GdLaPt4 (F-43m, cubic) by PBE (remark: doubtful) → DOS near EF (about ±0.2 eV) 0.388 states/eV per atom, degree of spin polarisation around EF -13.93 %
HfPtSi2 (Pmc2_1, orthorhombic) by PBE → DOS near EF (about ±0.2 eV) 0.489 states/eV per atom
C54 titanium digermanide by PBE → DOS near EF (about ±0.2 eV) 0.356 states/eV per atom
ordered Mo0.5W0.5N (P-6m2, hexagonal), in the CrWN2 lattice by PBE → DOS near EF (about ±0.2 eV) 0.446 states/eV per atom, mean Fermi velocity ⟨vF⟩ 7.182 10⁵ m/s
Nb3V3Fe2 (R3m, rhombohedral) by revPBE → DOS near EF (about ±0.2 eV) 0.807 states/eV per atom
ZrVC2 (C2/m), +1.6% uniaxial strain along [100] by r2SCAN+rVV10 → DOS near EF (about ±0.2 eV) 0.427 states/eV per atom
VPtS4 (P-3m1) by rev-vdW-DF2 → DOS near EF (about ±0.2 eV) 0.355 states/eV per atom, degree of spin polarisation around EF 68.42 %, largest local spin magnetic moment μ_spin 1.116 Bohr magnetons
TmCd (Pm-3m, cubic) by r2SCAN (remark: doubtful: the average over energy may be far from the value at the Fermi level itself, and can even change the other way) → DOS near EF (about ±0.2 eV) 3.981 states/eV per atom, mean Fermi velocity ⟨vF⟩ 1.085 10⁵ m/s, degree of spin polarisation around EF -86.66 %
ordered Zn0.5Cd0.5S (P4/mmm, tetragonal) by r2SCAN (remark: doubtful) → DOS near EF (about ±0.2 eV) 0.056 states/eV per atom
Ag2CuSn (Pmm2, orthorhombic), (001) biaxial strain, ε = +2% by LDA (remark: doubtful: the k-mesh, or the interpolation on it, may be too coarse) → DOS near EF (about ±0.2 eV) 0.264 states/eV per atom
PbCdS2 (P4/mmm, tetragonal), P = 1.5 GPa by LDA → DOS near EF (about ±0.2 eV) 0.151 states/eV per atom, mean Fermi velocity ⟨vF⟩ 6.428 10⁵ m/s
Se (elemental selenium) (C2/m, monoclinic) by LAK (remark: doubtful: the k-mesh, or the interpolation on it, may be too coarse) → DOS near EF (about ±0.2 eV) 0.108 states/eV per atom
L12 Fe3Ni, in the Fe3Ga lattice by MS2 → DOS near EF (about ±0.2 eV) 1.059 states/eV per atom, mean Fermi velocity ⟨vF⟩ 3.049 10⁵ m/s, degree of spin polarisation around EF -72.07 %, largest local spin magnetic moment μ_spin 2.733 Bohr magnetons
CsRb (P4/mmm), +1% biaxial strain in the (100) plane by PW91 → DOS near EF (about ±0.2 eV) 0.987 states/eV per atom, mean Fermi velocity ⟨vF⟩ 4.565 10⁵ m/s, strain-induced change in total energy 0.246 meV/atom, half-trace of the in-plane stress tensor (compression negative) 0.052 GPa
1T-tantalum(IV) selenide by PBE+D3(BJ) → DOS near EF (about ±0.2 eV) 0.487 states/eV per atom, mean Fermi velocity ⟨vF⟩ 5.670 10⁵ m/s, Hill shear modulus 36.29 GPa, E_Hill 87.19 GPa, C11 149.2 GPa, C12 24.55 GPa
CuAl2-type AgIn2, (100) biaxial strain, ε = +2.4% by PBE → DOS near EF (about ±0.2 eV) 0.412 states/eV per atom, half-trace of the in-plane stress tensor (compression negative) 1.475 GPa
TaNbFe4In2 (R-3m) by PBE (remark: doubtful) → DOS near EF (about ±0.2 eV) 0.196 states/eV per atom
ZrCl3 (zirconium(III) chloride) (P6_3/mcm, hexagonal) by LDA (remark: doubtful: the k-points may have missed a band edge, or a crossing of bands) → DOS near EF (about ±0.2 eV) 0.356 states/eV per atom
ordered Ta0.5Nb0.5STe (P-6m2, hexagonal), (0001) biaxial strain, ε = -1.5% by PBE+D3(BJ) → DOS near EF (about ±0.2 eV) 0.932 states/eV per atom, strain-induced change in total energy 5.850 meV/atom, half-trace of the in-plane stress tensor (compression negative) -2.419 GPa
cubic titanium trialuminide by r2SCAN → DOS near EF (about ±0.2 eV) 0.540 states/eV per atom, Hill shear modulus 79.01 GPa, E_Hill 193.2 GPa, E − E(I4/mmm) 22.87 meV/atom, Poisson's ratio νH in the Hill approximation 0.223, polycrystalline longitudinal elastic wave velocity vl 8.005 km s⁻¹ [observed: TiAl3 (D0_22, I4/mmm): Young's modulus 215.7 GPa; TiAl3 (tI8, I4/mmm): shear modulus 93 GPa (polycrystal, average of single-crystal constants); TiAl3 (I4/mmm): Poisson's ratio 0.16 (single crystal)]
AgInSn (P3m1, trigonal) by WC → DOS near EF (about ±0.2 eV) 0.426 states/eV per atom, mean Fermi velocity ⟨vF⟩ 9.767 10⁵ m/s
rock-salt scandium monoantimonide (Fm-3m, cubic) by PBEsol → DOS near EF (about ±0.2 eV) 0.185 states/eV per atom, mean Fermi velocity ⟨vF⟩ 6.575 10⁵ m/s
TiMoSe3Te (P3m1, trigonal), in the WMoSe3Te lattice by PBE+rVV10L → DOS near EF (about ±0.2 eV) 0.399 states/eV per atom
TaWMoP3 (P3m1, trigonal), uniaxial strain ∥ [0001]: +3% by PBEsol (remark: doubtful: the k-mesh, or the interpolation on it, may be too coarse) → DOS near EF (about ±0.2 eV) 0.426 states/eV per atom
PtAu (P-6m2, hexagonal) by r2SCAN → DOS near EF (about ±0.2 eV) 0.467 states/eV per atom, mean Fermi velocity ⟨vF⟩ 7.929 10⁵ m/s, Hill shear modulus 47.78 GPa, E_Hill 133.1 GPa, total energy with respect to the CuPt structure type 24.85 meV/atom, Poisson's ratio νH in the Hill approximation 0.393
TiSe2 (titanium(IV) selenide), atomically thin sheet, biaxial strain ε∥ = -3% by PBE → DOS near EF (about ±0.2 eV) 0.350 states/eV per atom
MnCoPd3Pt3 (Pmm2, orthorhombic) by PW91 → DOS near EF (about ±0.2 eV) 1.118 states/eV per atom, degree of spin polarisation around EF -31.94 %, largest local spin magnetic moment μ_spin 3.901 Bohr magnetons
PtNi3Pb4 (R3m, rhombohedral) by r2SCAN → DOS near EF (about ±0.2 eV) 0.497 states/eV per atom
Mn2Sb (dimanganese antimonide) (P4/nmm, tetragonal), alternating spin-up and spin-down (100) planes by PBEsol → DOS near EF (about ±0.2 eV) 1.017 states/eV per atom, largest local spin magnetic moment μ_spin 2.104 Bohr magnetons, energy difference ΔE with respect to the ferromagnetically initialised state -74.96 meV per Mn atom [observed: Mn2Sb (Cu2Sb type, P4/nmm): ordered moment 2.13 μB (for Mn, M(I) site)]
FePtP (P-62m, hexagonal) by AM05 → DOS near EF (about ±0.2 eV) 0.915 states/eV per atom, degree of spin polarisation around EF -44.94 %, largest local spin magnetic moment μ_spin 2.376 Bohr magnetons
AgIn (Cmmm, orthorhombic) by RPBE → DOS near EF (about ±0.2 eV) 0.279 states/eV per atom, mean Fermi velocity ⟨vF⟩ 12.21 10⁵ m/s
Ga2NP (P3m1, trigonal) by revPBE → DOS near EF (about ±0.2 eV) 0.081 states/eV per atom